CdO (Pm-3n), (110) surface, 8.8 Å film; hybrid DFT (HSE06); computed lowest direct band-gap energy E_dir: 1.980 eV [observed: bulk CdO (Fm-3m): smallest direct gap 2.28 eV (100 K, thermoreflectance)]